Simulation summary

compound, space group, case, functional, remark, result, experimental value
AlGa3O8Si, "Cm, no. 8", -, GGA-PBEsol, -, bulk modulus 177 GPa, -
CaCuTeF, P4/nmm, -, LDA, -, hole mass (harmonic mean over directions) 0.440 m_e, -
Sn2Cd2SeTe3, R3m, -, LDA, doubtful: it includes the strain energy of another functional's geometry, energy of formation -0.3 eV per atom, -
CdGaBiTe, R3m, -, HSE, -, calculated band gap 0.0 eV, -
BaSiSnZn2, "I4mm, no. 107", -, r²SCAN, -, "resistivity times mean free path, ρλ (along c) 42.87 10⁻¹⁶ Ω m²", -
Al3Pt2, "P-3m1, no. 164", -, LDA, -, energy of formation -1.0 eV per atom, formation enthalpy -475 kJ/mol (quoted from the de Boer and Pretorius compilations)
Fe2NiPt5, "I4/mmm, no. 139", -, r2SCAN+rVV10, -, volume 14 Å³ per atom, -
Mn5N2NiSn2, "I4/mmm, no. 139", -, GGA-PBEsol, doubtful: the cell and its end members may not have kept one structure, energy of mixing from Mn3SnN and Ni3SnN in the Pm-3m structure -8.402 meV/atom, -
BaLi2O4Sn, "I-42m, no. 121", -, r²SCAN, -, volume 14 Å³ per atom, -
AlMg2Zn3, "R-3m, no. 166", -1.6% biaxial strain in the (0001) plane, HSE, -, volume 17 Å³ per atom, -
CuInSSe, "I2_12_12_1, no. 24", -, GGA-PBEsol, -, volume 22 Å³ per atom, -
ordered Ta0.75Nb0.25W, "Cmmm, no. 65", -, r2SCAN+D3(BJ)-ATM, -, volume 17 Å³ per atom, -